First-principles data

Ca2Sb2O2Se3 (C2/m) by LDA => E_form -1.71 eV/atom
Mg9Zr3Zn2Cu22 (Cm), close dopant pair by PBEsol => D(E) averaged from about 0.4 eV below to about 0.4 eV above E_F 0.409 states/eV per atom, pair interaction energy E_int (negative values indicate attraction) 0.106 eV
Mg2Pd(101) (I4/mcm), t_film = 6.3 Å by r2SCAN => γ_surf 1.09 J/m2
LaIrPtGa2 (Cmme) by HSE06 => D(E) averaged from about 0.4 eV below to about 0.4 eV above E_F 0.398 states/eV per atom
U2Fe2Sn(100) (P4/mbm), t_film = 10.8 Å by SOGGA => D(E) averaged from about 0.2 eV below to about 0.2 eV above E_F 1.522 states/eV per atom
Sc3GeN (Cmcm), Hf on the Sc site (Hf_Sc) (14-fold site), site fraction 1/18 by HSEsol => D(E) averaged from about 0.4 eV below to about 0.4 eV above E_F 0.429 states/eV per atom
CdZn4S2Te3(010) (Cm), t_film = 8.3 Å by optPBE-vdW => ionisation energy 5.71 eV
YSc3C2S2 (P3m1), neutral S vacancy (next to 6 Sc), 32-atom cell by HSE06 => calculated energy of the lowest unoccupied state relative to the highest occupied state 0.000 eV
Pb2SnSTe2 (Cm) by HSE06 => volume per atom 31.6 Å³ per atom
TaNb2Mo5(100) (I4/mmm), t_film = 11.2 Å by rMS-RPBEl => D(E) averaged from about 0.2 eV below to about 0.2 eV above E_F 0.737 states/eV per atom
Ca2MgSe3(100) (Immm), t_film = 4.0 Å by HSE06 => ionisation energy 5.45 eV
In5AlP4Sb2 (P1), Ge on the In site (Ge_In) (site 1 of 5), site fraction 1/20 by r²SCAN+D3(BJ)-ATM => calculated largest energy gap near the Fermi level 0.410 eV, calculated energy of the lowest unoccupied state relative to the highest occupied state 0.000 eV
RbGeSbBr6(11-20) (P312), t_film = 7.2 Å by PBEsol+D3(BJ) => conduction band minimum below the vacuum level 3.41 eV
BaSr2CaO4 (P4/mmm) by SevenNet-0 (machine-learned potential) => Hill-averaged shear modulus G_H 43.82 GPa, polycrystalline Young's modulus (Hill) 111.7 GPa, maximum phonon frequency at Γ (simulation cell) 318.9 1/cm, Hill-averaged Poisson ratio 0.275, longitudinal wave velocity of the polycrystalline aggregate 5.444 km s⁻¹, v_t (polycrystal) 3.034 km s⁻¹
FeCo2B (Pna21) by SCAN+rVV10 => calculated E_g 0.00 eV
Sn2Si7C (R3m), neutral Sn vacancy defect (Vac_Sn) (next to 3 C and 1 Si), relative to the pure elements, supercell of 40 atoms by MACE-MPA-0 (machine-learned potential) => formation energy E_f 3.07 eV
Sn4Se4S (Cm) by r2SCAN => D(E) averaged from about 0.4 eV below to about 0.4 eV above E_F 0.410 states/eV per atom, enthalpy of mixing ΔH_mix from the I4/m end members Sn4S5 and Sn4Se5 2.824 meV atom⁻¹
Ba3Ga2Si4(001) (C2/m), t_film = 8.8 Å by SOGGA => work function φ 3.40 eV
MgZn2O3 (Cc), F substituting for O (site 1 of 3), 1 in 18 by HSE06 => calculated largest energy gap near the Fermi level 2.931 eV, calculated energy of the lowest unoccupied state relative to the highest occupied state 0.000 eV [expt.: MgZn2O3 (alloy, P63mc): band gap = 3.99 eV (film, optical transmission)]
WMo2VTe8 (P3m1), neutral Te interstitial (Te_i), relative to the pure elements, supercell of 36 atoms by r²SCAN+rVV10 (remark: doubtful: the cells may differ in a second way, such as a distortion that only some of them made, so their differences needn't come from the stated change) => formation energy E_f 1.84 eV
NbCo3 (R-3m), (0001) surface, 8.2 Å film by PBEsol => average distance from each atom to its closest neighbor 2.468 Å, height difference between the highest and lowest nuclei in the film 6.128 Å, minimum distance between any two atoms 2.448 Å
NiSeS(001) (P2_13), t_film = 14.2 Å by r2SCAN => work function φ 4.99 eV
RuPdGa2 (P4/mmm), (110) surface, 10.8 Å film by HSEsol (remark: doubtful) => D(E) averaged from about 0.2 eV below to about 0.2 eV above E_F 0.328 states/eV per atom
PbC2N2S2 (C2/c) by r²SCAN+rVV10 => calculated largest energy gap near the Fermi level 2.859 eV, calculated energy of the lowest unoccupied state relative to the highest occupied state 2.859 eV
ZrCuGa (Pnma) by r2SCAN => volume per atom 16.4 Å³ per atom
InAlTe3(010) (Cc), t_film = 12.9 Å by N12-SX (remark: doubtful: it includes the strain energy of another functional's geometry) => γ_surf 0.30 J/m2
Mg2Ni3O8 (C2/m), N on the O site (N_O) (next to 1 Mg and 2 Ni), site fraction 1/16 by r2SCAN => total magnetization of the cell 1 μB, largest on-site spin moment 0.755 μB
Mg2PtPd3(010) (Cmmm), t_film = 12.1 Å by HSE06 (remark: doubtful: it includes the strain energy of another functional's geometry) => γ_surf 1.34 J/m2
Y3Ag2Al (P-3m1) by r2SCAN => a 5.115 Å, unit-cell parameter c 6.317 Å
D03 Cu3Al, Cd on the Al site (Cd_Al), Cd doping level: 25% by r²SCAN+rVV10+SOC (remark: doubtful: the k-mesh, or the interpolation on it, may be too coarse) => D(E) averaged from about 0.4 eV below to about 0.4 eV above E_F 0.288 states/eV per atom
pyrochlore-type scandium pyrosilicate, Sn on the Sc site (Sn_Sc), site fraction 1/8 by PBEsol => calculated largest energy gap near the Fermi level 2.058 eV, calculated energy of the lowest unoccupied state relative to the highest occupied state 0.000 eV
CdI2 (cadmium diiodide) (P-3m1), sheet, N = 3 layers by rVV10 => ionisation energy 6.35 eV